First-principles data

PtNi3Ge4 [#6], (100)-plane biaxial strain: +1%, cell clamped out of plane by PW91 -> DOS within ~0.2 eV of E_F 0.376 states/eV per atom
CrFeCl4 [#8], +2.4% isotropic strain within the (001) plane by r²SCAN+rVV10 -> DOS within ~0.2 eV of E_F 0.564 states/eV per atom, spin polarisation near the Fermi level -58.46 %, highest spin magnetic moment among all atomic sites 3.747 μ_B
body-centered cubic Ag by PBE -> DOS within ~0.2 eV of E_F 0.288 states/eV per atom, average electron speed at the Fermi level 13.69 10⁵ m/s, elastic constant C11 84.32 GPa, elastic constant C12 93.16 GPa, elastic constant C44 54.17 GPa
Hf2P [#189], -1.5% isotropic strain within the (0001) plane by LDA -> DOS within ~0.2 eV of E_F 0.559 states/eV per atom
RuIr [#166], strained +2.4% in shear between [0001] and [1-100] by LAK -> DOS within ~0.2 eV of E_F 0.920 states/eV per atom, average electron speed at the Fermi level 6.900 10⁵ m/s, strain energy E_s 5.134 meV atom⁻¹, shear stress τ 4.746 GPa
cubic Rb3Bi [#225], +0.8% [110] uniaxial strain by RPBE -> DOS within ~0.2 eV of E_F 0.049 states/eV per atom, strain energy E_s 0.119 meV atom⁻¹, σ (uniaxial, tension positive) 0.086 GPa
Pt3SSe5 [#156], -1.5% isotropic strain within the (0001) plane by r²SCAN+rVV10 -> DOS within ~0.2 eV of E_F 0.162 states/eV per atom
TlBiSe2 [#166], constrained to the TlBiS2 lattice by PBE -> DOS within ~0.2 eV of E_F 0.012 states/eV per atom
WNb [#221], under 16 GPa by PBE -> DOS within ~0.2 eV of E_F 0.529 states/eV per atom, average electron speed at the Fermi level 8.939 10⁵ m/s
Nb2SSe2Te [P3m1] by LDA -> DOS within ~0.2 eV of E_F 0.967 states/eV per atom
ScGa3C [#221] by PBE (remark: doubtful) -> DOS within ~0.2 eV of E_F 0.637 states/eV per atom
Co [Fm-3m] by r²SCAN -> DOS within ~0.2 eV of E_F 0.643 states/eV per atom, average electron speed at the Fermi level 5.488 10⁵ m/s, spin polarisation near the Fermi level -59.77 %, Voigt–Reuss–Hill shear modulus 106.8 GPa, modulus of elasticity (Hill average) 273.4 GPa, elastic constant C11 281.6 GPa; vs measured: Young's modulus 199.7 GPa (β (fcc), 298 K), C11 225 GPa (298 K); Co (P63/mmc): shear modulus 75 GPa